Simulation summary

orthorhombic AgRh₃Pt₅ (Fmm2) by r²SCAN => density 17.18 g/cm^3, average nearest-neighbour interatomic distance 2.724 angstrom, lattice parameter along the a axis 3.921 angstrom, lattice constant b 11.75 angstrom, unit-cell parameter c 11.68 angstrom, mean nearest-neighbour (NN) distance of rhodium for a coordination number of 12 2.755 angstrom
rhombohedral ZnW₈N₉ (R3m), dopants on nearby sites by r²SCAN+SOC (remark: doubtful: the average over energy may be far from the value at the Fermi level itself, and can even change the other way) => D(E) averaged from about 0.4 eV below to about 0.4 eV above EF 0.391 states/eV per atom
Bi₂Sb₂Se₃Te₃, As substituting for Se (3-fold site) in a sheet, 1 out of 6 by r²SCAN => lattice parameter along the a axis 4.209 angstrom, lattice constant b 7.230 angstrom, z_max − z_min of the atomic positions 7.719 angstrom, ⟨dNN⟩ (dopant site, 3-fold coordination) 2.762 angstrom, relative change in area per atom -0.925 %
CaSn2S5 (Pmmn), sheet, 2 layers by rVV10 => electron affinity (EA) 5.34 eV
orthorhombic SnGe₂Si₇ (Imm2), Ga substituting for Si (site 4 of 7), 1 out of 35 by GFN1-xTB (tight binding) => calculated energy gap between occupied and unoccupied states 0.000 eV
orthorhombic MgRuO₄ (Pnc2), neutral antisite Ru on the Mg sublattice, 24 atoms per supercell by TM => D(E) averaged from about 0.4 eV below to about 0.4 eV above EF 0.648 states/eV per atom
TiSnTaS6 (Cm), sheet, 1 layer by rVV10 (remark: doubtful) => vacuum work function 5.78 eV
LaPrRh6B4 (P6/mmm) by SevenNet-l3i5 (machine-learned potential) => ΔEf -0.67 eV/atom
trigonal Al₃N₂As (P3m1), neutral Al self-interstitial, 48 atoms per supercell, pure elements as reference by r²SCAN => formation enthalpy 2.87 eV
La3Ta2N6 (I4/mmm), (101) surface, 11.9 Å film by r²SCAN => D(E) averaged from about 0.2 eV below to about 0.2 eV above EF 0.153 states/eV per atom
PbSeO4 (P21/c), (001) surface, 10.5 Å film by HISS+SOC => calculated band gap 5.45 eV [lab value: bulk PbSeO4 (P21/c): band gap 4.3 eV (powder, diffuse reflectance)]
triclinic Ru₈PtRh₃ (P1̄), middle pair by TM (remark: doubtful: it includes the strain energy of another functional's geometry) => pair interaction energy (negative = attractive) -0.007 eV
MgGa (Cmcm), In substituting for Mg, 1 in 12 by SCAN (remark: doubtful: it includes the strain energy of another functional's geometry) => ΔE_sub 0.47 eV
tetragonal HfCo₂Ni₂Ga₃ (P4̄m2) by MACE-MPA-0 (machine-learned potential) (remark: doubtful: it relaxed to a cell whose proportions differ from the given one's by over 8%) => atomic volume 13.0 Å^3/atom
orthorhombic KZrF₅ (Immm) by PBEsol => lowest zone-centre optic mode frequency (negative when imaginary) 34.60 1/cm
orthorhombic Au₂GaSn₂ (Cmc2₁) by HSEsol => D(E) averaged from about 0.4 eV below to about 0.4 eV above EF 0.225 states/eV per atom
Ge11SiC4 (Pm) by r²SCAN => calculated energy gap between occupied and unoccupied states 0.000 eV
tetragonal Y₃Zn₂Ga (P4/mmm), neutral O at an interstitial site, 24 atoms per supercell, pure elements as reference by PBEsol => formation enthalpy -4.53 eV
Mg2PtPd (Cmmm), Ni substituting for Pt, 1 in 8 by r²SCAN => lattice parameter along the a axis 6.038 angstrom, lattice constant b 6.812 angstrom, unit-cell parameter c 3.003 angstrom, ⟨dNN⟩ (dopant site, 12-fold coordination) 2.800 angstrom, ΔV_atom/V_atom -0.580 %
rock-salt GaTe (Fm-3m), (110) surface, 8.2 Å film by HSE06 (remark: doubtful) => vacuum work function 4.69 eV
monoclinic SrPbHf₂O₆ (Cm) by r²SCAN => average electron effective mass 0.63 m₀
triclinic Ag₃Zn₄Al₄(100) surface (P1̄), 9.4 Å thin film by vdW-DF-cx => D(E) averaged from about 0.2 eV below to about 0.2 eV above EF 0.332 states/eV per atom
rhombohedral PdGaO₂(101̄0) surface (R3̄m), 8.4 Å thin film by HSE06 => vacuum work function 5.76 eV
orthorhombic Ga₂MnWO₈(010) surface (Cmmm), 10.0 Å thin film by PBEsol+U => maximum local spin moment 2.941 Bohr magnetons